| crystal | symmetry | method | volume [A^3/atom] | measured |
|---|---|---|---|---|
| TaN | I41md | r2SCAN | 11 | TaN (P6/mmm): volume = 11.31 Å³/atom (diffraction) |